Simulation summary

γ-TiAl (P4/mmm) by r2SCAN+D4 → formation energy -0.45 eV atom⁻¹; vs experiment: formation enthalpy -72.7 kJ/mol